formula & symmetry & case & method & remark & result & measured \\
\hline
FeCoNi & P3m1 & +1.5% uniaxial strain along [0001] & DFT-PBE & - & net magnetization 1.58 Bohr magnetons per atom & unstrained Fe0.3333Co0.3333Ni0.3333 (alloy, Fm-3m): saturation moment per atom = 1.7 μB (5 K, SQUID magnetometry) \\
AuCuO2 & R-3m & at 6 GPa & DFT-PBEsol & doubtful: the run may have ended in a false, metastable or unconverged electronic or spin state & near-Fermi-level density of states (DOS, window half-width ≈ 0.2 eV) 0.845 states/eV per atom; average electron speed at the Fermi level 2.862 10⁵ m/s; largest on-site spin moment 0.000 Bohr magnetons & - \\